Calculated properties

Formula	Symmetry	Functional	Remark	Cell volume per atom [Å³ per atom]	measured
Heusler Ru₂HfSn	-	r2SCAN+rVV10	-	16.2	-
NaYbP₂S₆	P-1	optB86b-vdW	-	21.7	-
GdFeO3	Pnma	HSE06	-	11.5	volume 11.50 Å³/atom (diffraction)
Sm-211 (BaSm₂CuO₅)	-	r2SCAN+rVV10	-	14.2	volume 14.42 Å³/atom (diffraction)
TiBr4	Pa-3	revPBE	it relaxed far from the starting structure	77.7	volume 35.67 Å³/atom (diffraction)
ZnAl2O4 spinel	Fd-3m	optB88-vdW	-	9.7	volume 9.44 Å³/atom (diffraction)
Be	P6₃/mmc	optB88-vdW	-	7.8	volume 8.11 Å³/atom (diffraction)
B2 RhGa	-	vdW-DF3-opt2	-	13.8	volume 13.55 Å³/atom (diffraction)
cubic SiAs₂	-	r2SCAN-L	-	18.8	volume 18.21 Å³/atom (diffraction)
ottemannite Sn₂S₃	-	PET-OMATPES (a learned potential that was trained on r2SCAN), at its own relaxed structure and not DFT's	-	24.9	volume 23.28 Å³/atom (diffraction)
orthorhombic SrPbO₃	Pnma	r2SCAN+D4	-	14.7	volume 14.54 Å³/atom (diffraction)
cubic Laves phase HoRh₂	-	LAK	-	18.2	volume 17.06 Å³/atom (diffraction)